DFT results

[WC] tetragonal silicon(IV) selenide (I-42d, tetragonal): cell volume per atom = 25.3 Å³/atom; vs expt.: SiSe2 (Ibam): volume = 28.25 Å³/atom (diffraction)
[optB88-vdW] tetragonal MoTiN (I41md, tetragonal): cell volume per atom = 12.2 Å³/atom
[DFT-PBEsol] B32 CdLi: cell volume per atom = 17.9 Å³/atom
[MACE-MPA-0+D3(BJ) (machine-learned potential)] cubic SnSi3C4 (P-43m, cubic): cell volume per atom = 11.5 Å³/atom
[PET-OMat-S (machine-learned potential)] rhombohedral In5P4As (R3m, rhombohedral): cell volume per atom = 27.1 Å³/atom
[PET-OMat-S (machine-learned potential)] orthorhombic TiHfSi2 (Pmc21, orthorhombic): cell volume per atom = 16.1 Å³/atom
[SevenNet-0 (machine-learned potential)] α-nickel sulphide: cell volume per atom = 13.3 Å³/atom; vs expt.: volume = 13.71 Å³/atom (300 K, diffraction)
[PET-OMAD-S (machine-learned potential)] rhombohedral Cd2SeS (R3m, rhombohedral): cell volume per atom = 26.4 Å³/atom
[DFT-PBEsol] FeCo5 (P2/m): cell volume per atom = 10.6 Å³/atom
[DFT-PBE] orthorhombic Ni2GeSi (Pmm2, orthorhombic): cell volume per atom = 12.6 Å³/atom
[PBE+D3(BJ)] tetragonal Cu2STe (P4mm, tetragonal): cell volume per atom = 18.3 Å³/atom
[PET-OMat-S (machine-learned potential)] orthorhombic Pd3NiCo4Fe8 (Pmm2, orthorhombic): cell volume per atom = 12.3 Å³/atom
[SevenNet-0 (machine-learned potential)] triclinic Hg2Cd10SeSTe10 (P1, triclinic): cell volume per atom = 35.0 Å³/atom
[MACE-MPA-0+D3(BJ) (machine-learned potential)] orthorhombic SnSiO4 (C2221, orthorhombic): cell volume per atom = 16.0 Å³/atom
[DFT-PBE] tetragonal Al4ZnPd (I422, tetragonal): cell volume per atom = 16.3 Å³/atom
[MACE-MPA-0 (machine-learned potential)] orthorhombic Mo2WSi6 (C222, orthorhombic): cell volume per atom = 13.4 Å³/atom
[PET-OMAD-S (machine-learned potential)] monoclinic digallium trisulfide: cell volume per atom = 21.3 Å³/atom; vs expt.: volume = 21.34 Å³/atom (294 K, diffraction)
[DFT-PBEsol] Fe2CoPd (P4/mmm): cell volume per atom = 12.2 Å³/atom
[MACE-MPA-0 (machine-learned potential)] Heusler MnCo2Si (Fm-3m, cubic): cell volume per atom = 11.0 Å³/atom; vs expt.: volume = 11.09 Å³/atom (diffraction)
[DFT-PBEsol] orthorhombic TiGeO4 (Cmmm, orthorhombic): cell volume per atom = 9.9 Å³/atom
[EAM (force field)] L10 AuPd (P4/mmm, tetragonal): cell volume per atom = 15.8 Å³/atom
[DFT-PBEsol] rhombohedral CdPbTe2 (R-3m, rhombohedral): cell volume per atom = 30.0 Å³/atom
[rigid-ion Morse (force field)] orthorhombic ZnMg4O5 (Immm, orthorhombic): cell volume per atom = 9.4 Å³/atom
[DFT-PBE] orthorhombic AlScGaBN4 (Aem2, orthorhombic): cell volume per atom = 10.2 Å³/atom